Ni2In3 (P-3m1): theory against experiment

Volume
- measured: 17.65 Å³/atom (diffraction)
- calculated, vdW-DF2: 20.28 Å³/atom
- calculated, CHGNet 0.3.0 (machine-learned potential): 18.15 Å³/atom
- calculated, SCAN: 17.26 Å³/atom
- calculated, HSE: 17.6 Å³/atom
- calculated, revPBE: 18.78 Å³/atom
- calculated, SevenNet-l3i5 (machine-learned potential): 18.21 Å³/atom
- calculated, MACE-MPA-0 (machine-learned potential): 18.27 Å³/atom
- calculated, GGA-PBEsol: 17.32 Å³/atom
- calculated, SevenNet-0 (machine-learned potential): 18.12 Å³/atom
- calculated, GGA-PBE: 18.27 Å³/atom
- calculated, SG4: 17.35 Å³/atom
- calculated, r²SCAN: 17.6 Å³/atom
- calculated, LDA: 16.87 Å³/atom
- calculated, HISS: 17.3 Å³/atom

Lattice constant c
- measured: 5.3 Å (δ', D5_13)
- measured: 5.295 Å (δ', D5_13)
- calculated, r²SCAN: 5.306 Å
- calculated, GGA-PBE: 5.369 Å
- calculated, LDA: 5.235 Å
- calculated, GGA-PBEsol: 5.278 Å

Formation energy
- measured: -103.6 kJ/mol, or -0.2147 eV/atom (formation enthalpy, 298.15 K, experimental value quoted from Schmid)
- calculated, HSE: -0.262 eV/atom
- calculated, LDA: -0.237 eV/atom
- calculated, SCAN: -0.231 eV/atom
- calculated, BEEF-vdW: -0.138 eV/atom
- calculated, RPA@r²SCAN: -0.231 eV/atom
- calculated, WC: -0.196 eV/atom
- calculated, vdW-DF2: -0.031 eV/atom
- calculated, GGA-PBEsol: -0.211 eV/atom
- calculated, r²SCAN+rVV10: -0.232 eV/atom
- calculated, SevenNet-0 (machine-learned potential): -0.158 eV/atom
- calculated, SevenNet-l3i5 (machine-learned potential): -0.172 eV/atom
- calculated, MACE-MPA-0 (machine-learned potential): -0.168 eV/atom
- calculated, GGA-PBE: -0.168 eV/atom
- calculated, r²SCAN: -0.223 eV/atom

Lattice constant a
- measured: 4.39 Å (experimental value quoted from a crystallographic compilation)
- measured: 4.387 Å (δ', D5_13)
- calculated, GGA-PBE: 4.432 Å
- calculated, GGA-PBEsol: 4.351 Å
- calculated, r²SCAN: 4.375 Å
- calculated, LDA: 4.303 Å